DFT results

[PET-OMat-S (machine-learned potential)] NiSi [Pmmn], +0.75% biaxial strain in the (001) plane: atomic volume = 11.7 Å³ per atom; vs expt.: unstrained NiSi (Pnma): volume = 12.09 Å³/atom (diffraction)
[MACE-MPA-0 (machine-learned potential)] Cd2AsBr [P3m1]: atomic volume = 33.2 Å³ per atom
[DFT (PBE)] CoNiSi2 [P2_1], +2% uniaxial strain along [001]: atomic volume = 11.2 Å³ per atom
[DFT-LDA] beta-lithium aluminide, at 2.5 GPa: atomic volume = 14.7 Å³ per atom
[r2SCAN+SOC] PbZnTe2 [I4/mcm]: atomic volume = 28.7 Å³ per atom
[WC] Bi2AlFeO6 [R3], -1.5% uniaxial strain along [0001] (remark: not the ground state): atomic volume = 11.6 Å³ per atom
[DFT (PBEsol)] Hf2Nb2CrN5 [I4/mmm], -1.2% biaxial strain in the (001) plane: atomic volume = 10.4 Å³ per atom
[DFT-LDA] SrBaHf2O6 [P4/mmm], -1.5% uniaxial strain along [110]: atomic volume = 13.6 Å³ per atom
[PBE+D3(BJ)] MoSSe [P3m1], +1.5% biaxial strain in the (0001) plane: atomic volume = 18.9 Å³ per atom
[rigid-ion Morse (force field)] ScAl3O6 [Cm]: atomic volume = 9.9 Å³ per atom
[DFT (PBE)] cesium aluminate (CsAlO2) [Fd-3m]: atomic volume = 17.3 Å³ per atom; vs expt.: volume = 16.60 Å³/atom (diffraction)
[PBE+D3(BJ)] germanium disulfide (GeS2) [P3_221]: atomic volume = 22.5 Å³ per atom; vs expt.: GeS2 (I-42d): volume = 22.88 Å³/atom (diffraction)
[GFN1-xTB (tight binding)] NbPtS4 [P2/m] (remark: doubtful: it relaxed to a cell whose proportions differ from the given one's by over 8%): atomic volume = 16.3 Å³ per atom
[DFT (PBE)] TiCu [R-3m]: atomic volume = 14.6 Å³ per atom; vs expt.: TiCu (P4/mmm): volume = 14.08 Å³/atom (diffraction)
[vdW-DF] In3Ga3As4Sb2 [Cm]: atomic volume = 30.6 Å³ per atom
[DFT (PBEsol)] La2PtAuAl6 [Cm], at 4 GPa: atomic volume = 19.6 Å³ per atom
[PET-OMat-S (machine-learned potential)] Ni2AuSn [P4/mmm]: atomic volume = 14.8 Å³ per atom
[DFT (PBE)] TiSiC2 [P3m1]: atomic volume = 12.0 Å³ per atom
[DFT (PBE)] Ni2InAs [Pmn21]: atomic volume = 15.5 Å³ per atom
[DFT (PBEsol)] w-boron nitride [P6_3mc], +3% uniaxial strain along [11-20]: atomic volume = 6.0 Å³ per atom; vs expt.: unstrained BN (F-43m): volume = 5.91 Å³/atom (diffraction)
[EAM (force field)] TiTaCo6 [P4/mmm], -1% uniaxial strain along [100]: atomic volume = 12.5 Å³ per atom
[r2SCAN meta-GGA] bcc potassium: atomic volume = 76.0 Å³ per atom; vs expt.: volume = 75.62 Å³/atom (diffraction)
[PBE+D4] NaSrIn3P4 [P-43m]: atomic volume = 27.7 Å³ per atom
[DFT (PBEsol)] Al2PSb [R3m], +2% biaxial strain in the (0001) plane: atomic volume = 25.4 Å³ per atom